Calculated properties

| Crystal | Symmetry | System | Method | Remark | Result | measured |
|---|---|---|---|---|---|---|
| Pb2Hg2SeTe3 | Cm | -1.2% uniaxial strain along [010] | GGA-PBE | - | a-axis length 16.13 Å; unit cell dimension b 4.530 Å; c-axis lattice parameter 7.981 Å; crystal density 7.374 g/cc; average nearest-neighbour interatomic distance 2.845 Å; shortest center-to-vertex distance in the Hg coordination polyhedron 2.711 Å | - |
| rock-salt VH | Fm-3m | - | GGA-PBE | - | crystal density 5.622 g/cc; average nearest-neighbour interatomic distance 1.972 Å; a-axis length 3.945 Å; average distance from the H site to its 6 nearest neighbors 1.972 Å | VH (phase not stated): density 5.4 g/cm³ |
| ZnY6Ag | P-6m2 | on the lattice of MgY6Ag | PBE+SOC | - | DOS within ~0.2 eV of E_F 1.314 states/eV per atom | - |
| CaPbCrNbO6 | F-43m | - | PBE+U | - | magnetization M 0.3 μB per atom | - |
| ZrTi6N7 | C2/m | +1.6% biaxial strain in the (001) plane, other dimensions held | PET-OMAD-S (machine-learned potential) | - | elastic strain energy 8.797 meV atom⁻¹; ⟨σ_∥⟩ (tension positive) 8.781 GPa | - |
| HfSeTe | - | sheet, +6% biaxial strain in its plane | PW91 | doubtful | ionization potential (IP) 5.4 eV | - |
| rhombohedral germanium telluride | - | +3% biaxial strain in the (0001) plane | GGA-PBE | - | atomic volume 29 Å³/atom | unstrained GeTe (Fm-3m): volume 27.27 Å³/atom (diffraction) |
| IrNi2Si6 | Immm | - | optB86b-vdW | - | atomic volume 14 Å³/atom | - |